Calculated properties

When Al2InN5Sc2 [R3m] is calculated with DFT (PBEsol), the static refractive index n(0) averaged over directions is 2.896.
When Ge3SSe2 [C2/c] is calculated with DFT (PBEsol), the theoretical density is 5.462 g/cc, the mean nearest-neighbour distance is 2.709 angstrom, the lattice parameter a is 6.719 angstrom, the unit cell dimension b is 11.65 angstrom, the unit cell dimension c is 6.721 angstrom and the β (conventional cell) is 109.5 °.
When CaCdCl2O2Pb [Cm] is calculated with DFT (PBEsol), the low-frequency dielectric constant is 15.2.
We ran DFT (PBEsol) on CsHgNaSe2 [I-4m2] (lattice fixed to that of CsNaHgTe2) and found that its calculated bandgap energy is 0.49 eV.
We ran PBEsol+SOC on AgSe2Y [P3m1] (lattice fixed to that of YAgS2) and found that its calculated bandgap energy is 1.22 eV.
When GaIrMg [I4mm] is calculated with r2SCAN meta-GGA (remark: doubtful), the maximum distance from Ga to its first-shell neighbors is 3.248 angstrom.
When RuTiW2 [Immm] is calculated with r2SCAN+rVV10, the average volume per atom is 15.1 Å³ per atom.
We ran r2SCAN meta-GGA on NiAs-type BiRh and found that its average volume per atom is 21.0 Å³ per atom. In experiments on it, the volume is 20.55 Å³/atom (diffraction).
We ran r2SCAN+rVV10 on Br3Cl3K2Te [Cm] and found that its average volume per atom is 30.7 Å³ per atom.
When AlBaCu2 [R3m] is calculated with SevenNet-l3i5 (machine-learned potential) (remark: without LO-TO splitting), the highest Γ-point phonon frequency is 275 cm-1.
When NaSbSe2 [R-3m] (biaxial ε_∥ = -0.75%, (11-20) plane) is calculated with PET-OMat-S (machine-learned potential) (remark: without LO-TO splitting), the highest Γ-point phonon frequency is 183 cm-1.
When Al2SeTe3Tl2 [P3m1] is calculated with vdW-DF, the formation energy is -0.31 eV atom⁻¹.